First-principles data

| Crystal | Symmetry | System | observed | Theory | Remark | Result |
|---|---|---|---|---|---|---|
| GaSn | P6_3/mmc | - | - | DFT-LDA | - | density of states within about 0.2 eV of the Fermi energy 0.407 states/eV per atom; average Fermi velocity 11.25 10⁵ m/s |
| ordered ZnS0.6Se0.2Te0.2 | R3m | -3.6% equibiaxial strain in (0001) | - | MACE-MPA-0 (machine-learned potential) | - | strain energy per atom 22.35 meV atom⁻¹; avg. in-plane stress (+ = tension) -4.642 GPa |
| GaB4P5 | Cm | - | - | GGA-PBE | doubtful: it includes the strain energy of another functional's geometry | E_form -0.3 eV/atom |
| Zr2V3W4Mo | Cmm2 | +1% uniaxial strain along [010] | - | GGA-PBEsol | - | calculated electronic band gap 0.0 eV |
| ZrO2 (zirconium oxide) | Pca2_1 | +0.5% equibiaxial strain in (001) | unstrained ZrO2 (Pca21): volume 11.28 Å³/atom (diffraction) | PET-OMAD-S (machine-learned potential) | - | volume per atom 11 Å³/atom |
| WTe2 (tungsten(IV) telluride) | - | sheet | - | RPBE | - | EA 3.6 eV |
| Hf2SnSe6 | P-3m1 | - | - | rev-vdW-DF2 | - | volume per atom 25 Å³/atom |
| ScGa2AlO6 | R3 | uniaxial [0001] strain of +2.4% | - | GGA-PBE | - | hole effective mass (harmonic mean over directions) 2.236 m0 |
| Hf3WC4 | Pm-3m | keeping the Nb3WC4 lattice | - | revPBE | - | density of states within about 0.2 eV of the Fermi energy 0.274 states/eV per atom |
| RuCoAl2 | I4_1/amd | - | - | GGA-PBE | - | calculated electronic band gap 0.0 eV |
| ordered Ba0.5Sr0.5Hf0.5Zr0.5O3 | P4_2/mmc | - | - | HSE | - | calculated electronic band gap 5.0 eV |
| L12 PtNi3 | Pm-3m | - | saturation moment per atom 0.415 μB (Cu3Au type, 0 K, ordered state) | DFT-LDA | - | net magnetic moment μ 0.6 μB per atom |